First-principles data

Sr₂Au₃Pb (No. 166); DFT (PBEsol) (remark: without LO-TO splitting); highest Γ-point phonon frequency 146 1/cm
TiSb₂O₆F₂ (No. 147); DFT (LDA) (remark: without LO-TO splitting); highest Γ-point phonon frequency 797 1/cm
GaAlB2N4 (Amm2); PET-OMAD-S (machine-learned potential) (remark: without LO-TO splitting); highest Γ-point phonon frequency 925 1/cm
B₃PAsSb (No. 8), +1.6% uniaxial strain parallel to [100]; DFT (r2SCAN) (remark: without LO-TO splitting); highest Γ-point phonon frequency 743 1/cm
BiGaS₃ (No. 11); DFT (PBEsol) (remark: without LO-TO splitting); highest Γ-point phonon frequency 403 1/cm
Ti2As3S (P4mm); DFT (PBEsol) (remark: without LO-TO splitting); highest Γ-point phonon frequency 320 1/cm
Bi₂O₂Se (bismuth oxyselenide) (No. 139), +1% (100) biaxial strain; DFT (LDA) (remark: without LO-TO splitting); highest Γ-point phonon frequency 442 1/cm
MgTiZn₆ (No. 123); DFT (PBEsol) (remark: without LO-TO splitting); highest Γ-point phonon frequency 270 1/cm
CuYGe (No. 186); DFT (PBEsol) (remark: without LO-TO splitting); highest Γ-point phonon frequency 233 1/cm
BeZnGe2As4 (I-42m); PET-OMAD-S (machine-learned potential) (remark: without LO-TO splitting); highest Γ-point phonon frequency 532 1/cm
TiTaW₂ (No. 216); EAM (force field) (remark: without LO-TO splitting); highest Γ-point phonon frequency 266 1/cm
RbReCl₆ (No. 148), +0.5% (10-10) biaxial strain; DFT (PBEsol) (remark: without LO-TO splitting); highest Γ-point phonon frequency 373 1/cm
InAl₃P₃N (No. 156); MACE-MPA-0 (machine-learned potential) (remark: without LO-TO splitting); highest Γ-point phonon frequency 668 1/cm
CaLiScIn (No. 216); DFT (PBEsol) (remark: without LO-TO splitting); highest Γ-point phonon frequency 281 1/cm
LiMgTlF4 (I4mm); SevenNet-l3i5 (machine-learned potential) (remark: without LO-TO splitting); highest Γ-point phonon frequency 512 1/cm
Cd₈S₆SeTe (No. 160), -1% uniaxial strain parallel to [0001]; PET-OMAD-S (machine-learned potential) (remark: without LO-TO splitting); highest Γ-point phonon frequency 294 1/cm
Si₃C (No. 44); DFT (PBEsol) (remark: without LO-TO splitting); highest Γ-point phonon frequency 657 1/cm
stannite-type copper manganese tin selenide, biaxially strained by +2% in the (001) plane, cell otherwise fixed; CHGNet 0.3.0 (machine-learned potential) (remark: without LO-TO splitting); highest Γ-point phonon frequency 164 1/cm
P2SSe2 (C2/m); PET-OMAD-S+D3(BJ) (machine-learned potential) (remark: doubtful: it relaxed to a cell whose proportions differ from the given one's by over 8%; without LO-TO splitting); highest Γ-point phonon frequency 421 1/cm
CsAgCl2 (P4/nmm); DFT (PBEsol) (remark: without LO-TO splitting); highest Γ-point phonon frequency 229 1/cm
Y₃SiC (No. 221); DFT (r2SCAN) (remark: without LO-TO splitting); highest Γ-point phonon frequency 447 1/cm
Ti₃Pd₅ (No. 123), +1.5% (001) biaxial strain; DFT (r2SCAN) (remark: without LO-TO splitting); highest Γ-point phonon frequency 260 1/cm
Ag₂TlGaSSe₃ (No. 1); PET-OMAD-S (machine-learned potential) (remark: without LO-TO splitting); highest Γ-point phonon frequency 312 1/cm
Ti₃C₂N (No. 164); DFT (PBEsol) (remark: without LO-TO splitting); highest Γ-point phonon frequency 697 1/cm
Cd2OTe (P3m1), at 1 GPa; PET-MAD-S 1.6 (machine-learned potential) (remark: without LO-TO splitting); highest Γ-point phonon frequency 437 1/cm
InBSb₂ (No. 115), -1% uniaxial strain parallel to [100]; DFT (PBEsol) (remark: without LO-TO splitting); highest Γ-point phonon frequency 495 1/cm
MgFeF₆ (No. 148), +1.6% (0001) biaxial strain; DFT (PBEsol) (remark: without LO-TO splitting); highest Γ-point phonon frequency 616 1/cm
alpha-quartz germanium dioxide (No. 152); DFT (PBEsol) (remark: without LO-TO splitting); highest Γ-point phonon frequency 903 1/cm [experiment: highest zone-centre phonon = 960 cm⁻¹ (Raman)]
BaSn₂N₂ (No. 166); rev-vdW-DF2 (remark: without LO-TO splitting); highest Γ-point phonon frequency 449 1/cm
NbVMo (P3m1); SevenNet-l3i5 (machine-learned potential) (remark: without LO-TO splitting); highest Γ-point phonon frequency 213 1/cm
IrAl₂ (No. 71); MACE-MPA-0 (machine-learned potential) (remark: without LO-TO splitting); highest Γ-point phonon frequency 430 1/cm
alpha-tin, +1% (110) biaxial strain; PBEsol+D3(BJ) (remark: without LO-TO splitting); highest Γ-point phonon frequency 190 1/cm [experiment: Sn (alpha-Sn, diamond structure, Fd-3m): highest zone-centre phonon = 197 cm⁻¹ (film, Raman spectroscopy)]